Calculated properties

YF₃ (No. 221)
functional: DFT-PBE
atomic volume: 21.0 A^3/atom
lab value: YF3 (Pnma): volume 11.95 Å³/atom (diffraction)